Q: What does TM give for BaSb2O6 in P4/mmm?
A: The near-Fermi-level density of states (DOS, window half-width ≈ 0.2 eV) is 0.224 states/eV per atom.

Task: estimate the DFT (LDA) result for Al<sub>3</sub>RuSn<sub>2</sub>Ti<sub>3</sub> in #189.
Answer: near-Fermi-level density of states (DOS, window half-width ≈ 0.2 eV) 0.763 states/eV per atom

Task: estimate the TPSS result for AlScN2 in P-4m2.
Answer: calculated minimum vertical band gap 2.942 eV

Q: What does DFT-HSE06 give for Mg<sub>2</sub>Pd<sub>3</sub>Sc in #123?
A: The near-Fermi-level density of states (DOS, window half-width ≈ 0.2 eV) is 0.344 states/eV per atom.

Q: What does DFT-r2SCAN give for CdN<sub>6</sub> in #5 (+2.4% uniaxial strain along [100], other dimensions held)?
A: The energy relative to the unstrained structure is 1.126 meV/atom and the tension-positive uniaxial stress is 1.046 GPa.

Task: estimate the DFT-PBEsol result for MgRh5 in R32 (-1.2% biaxial strain in the (0001) plane).
Answer: atomic volume 13.6 Å³/atom

Task: estimate the DFT-r2SCAN result for L10-ordered IrMn (+2.25% uniaxial strain along [001]).
Answer: magnetic moment 0.00 μB per atom

Q: What does DFT-r2SCAN give for monoclinic wolframite-type CuO<sub>4</sub>W (+1% biaxial strain in the (010) plane) (remark: not the ground state)?
A: The atomic volume is 11.0 Å³/atom.
As measured, unstrained CuO4W (P-1) has a volume of 11.02 Å³/atom (diffraction).

Q: What does DFT-HSE06 give for CPbSi in #164 (remark: doubtful: the cell is unstable against strain in DFT)?
A: The elastic modulus C<sub>11</sub> is 97.84 GPa, the elastic modulus C<sub>12</sub> is 35.56 GPa, the elastic modulus C<sub>13</sub> is 18.23 GPa, the elastic modulus C<sub>33</sub> is 85.64 GPa and the elastic modulus C<sub>44</sub> is -16.52 GPa.

Task: estimate the DFT-r2SCAN result for B<sub>2</sub>NP in #122 (-3.6% biaxial strain in the (001) plane, other dimensions held).
Answer: energy relative to the unstrained structure 47.44 meV/atom and mean biaxial stress (tension positive) -26.00 GPa

Task: estimate the HSE06+BSE result for MgZnSc4O8 in R3m (on the lattice of MgZnGa4O8).
Answer: E<sub>b</sub> (lowest direct exciton) 0.593 eV, first bright exciton energy E<sub>X</sub> 5.139 eV and n(589 nm) with excitonic effects 2.000

Task: estimate the DFT-PBEsol result for zinc-blende NSc.
Answer: calculated E<sub>g</sub> 2.36 eV
Measurements on NSc (Fm-3m) find a band gap of 0.9 eV.